Calculated properties

PtPdMn2 (P4mm)
functional: DFT-PBE
remark: not the ground state
mean density of states in a window of roughly ±0.2 eV centred on EF: 1.166 states/eV per atom
average band velocity magnitude at EF: 2.478 10⁵ m/s
spin polarization around the Fermi energy: 40.77 %
maximum spin magnetic moment on a single atom: 3.060 μB
Drude ħω_p (rms average over x, y and z): 4.586 eV
in-plane Drude plasma frequency: 4.711 eV
experimental value: PtPdMn2 (alloy, P4/mmm): ordered moment 4.09 μB (for Mn, 296 K, neutron powder diffraction)

TiSiC2 (No. 156), ε_biax = +3.6% in the (0001) plane
functional: DFT (LDA)
theoretical VBM–CBM gap: 1.17 eV

SnSe2, sheet, +3% biaxial strain in its plane
functional: DFT-PBEsol
mean NN distance: 2.738 Å
thickness between the outermost atoms: 3.096 Å
minimum first-shell distance around Sn: 2.738 Å
maximum distance from Sn to its first-shell neighbors: 2.738 Å

PbZnSSe (No. 156)
functional: DFT-r2SCAN
volume: 26.9 Å³ per atom

La3MnBr3 (No. 221), NM calculation
functional: DFT (LDA)
remark: doubtful: it includes the strain energy of another functional's geometry
ΔE vs. FM start: -97.97 meV per Mn atom

Sb2Te3, sheet
functional: revPBE
remark: doubtful
reciprocal of the direction-averaged inverse hole effective mass: 0.531 mₑ

ordered In0.5Ga0.5S0.25Se0.75 (No. 156)
functional: PBE+D3(BJ)
min. optical phonon freq. at Γ (imag. as negative): 19.95 cm^-1

Li2FeS3 (No. 12)
functional: PBE+U
mean density of states in a window of roughly ±0.4 eV centred on EF: 0.295 states/eV per atom
spin polarization around the Fermi energy: 93.47 %
maximum spin magnetic moment on a single atom: 3.554 μB